According to r²SCAN+rVV10, La₃₁YCTe₂₃ in P1, No. 1 has a magnetization M of 0.00 μB per atom. According to r²SCAN, Y₄AlSi₃ in I4/mcm, No. 140 has a ΔHf of -0.73 eV per atom. At the r²SCAN+rVV10 level, the (0001) CsAl₂Hf₄N₃ surface in P-3, No. 147 shows a work function φ of 1.88 eV. According to r²SCAN, Ba₄Sr₅Mn₈TiO₂₇ in R3m, No. 160 has a V/N of 12.8 A^3/atom. At the GGA-PBEsol level, Tl3BaCdTa3O14 in R-3m shows a magnetization M of 0.00 μB per atom. At the evGW0 from r²SCAN level, GaAl₃Te₆ in P-1, No. 2 shows a lowest direct quasiparticle bandgap at the evGW₀ level of 3.04 eV. At the r²SCAN level, the (201) ZrRuTe surface in Pnma, No. 62 shows a work function φ of 3.76 eV. At the r²SCAN+U level, Mn₅Si₃O₁₂ in I4₁/acd, No. 142 shows a magnetization M of 1.15 μB per atom. According to r²SCAN, YOs3Be2Al6 in P6/mmm has a shear modulus of 105 GPa and an elastic modulus of 259 GPa. According to r²SCAN, UNbB₂ in Cmcm, No. 63 has a V/N of 14.0 A^3/atom. At the r²SCAN+U level, CaFeO₃ in Pnma, No. 62 shows a density of 4.46 g/cm3, an E_hull (compound itself excluded from the hull) of -18 meV/atom and a DOS at EF of 0.12 per eV per atom. At the r²SCAN+rVV10 level, KLiSr₂(O₂)F₄ in Cmc2₁, No. 36 shows a density of 3.66 g/cm3 and a cohesion energy of 4.59 eV per atom. At the r²SCAN level, Ag25Bi3O18 in P-3 shows a bulk modulus K of 87 GPa. At the HSE level, ZrSn₃O₈ in P-42₁m, No. 113 shows a theoretical Eg^dir of 3.10 eV and a theoretical Eg (with SOC) of 3.11 eV. According to HSEsol, RbK2TmV2O8 in P-3m1 has a ΔHf of -2.73 eV per atom. According to r²SCAN, the (10-12) LaNiZn surface in P-62m, No. 189 (non-spin-polarized) has a surface formation energy of 1.00 J/m². At the r²SCAN+U level, the (110) SrCa₂N₂ surface in Ibca, No. 73 shows a surface formation energy of 0.88 J/m². According to r²SCAN, Mo₂RuB₂ in P4/mbm, No. 127 has a ΔHf of -0.33 eV per atom. At the r²SCAN level, NaCa₂YO₄ in I-42m, No. 121 shows a ΔHf of -3.12 eV per atom. According to r²SCAN, Y₂MgNSe₂F in P-1, No. 2 has a ΔHf of -2.36 eV per atom. At the r²SCAN+rVV10 level, defect chalcopyrite HgGa₂S₄ in I-4, No. 82 shows a V/N of 22.4 A^3/atom. As measured, HgGa2S4 (I-4) has a volume of 22.21 Å³/atom (diffraction). At the r²SCANh level, tetragonal β-Bi₂O₃ shows a V/N of 17.3 A^3/atom. Measurements on Bi2O3 (P-421c) find a volume of 16.91 Å³/atom (diffraction). According to r²SCAN, CdZnGa₄Se₄S₄ in P-42m, No. 111 has a density of 4.58 g/cm3, an E_hull (compound itself excluded from the hull) of 35 meV/atom and a cohesion energy of 3.34 eV per atom. At the r²SCAN level, RbW₂O₆ in Pmma, No. 51 shows a ΔHf of -2.35 eV per atom.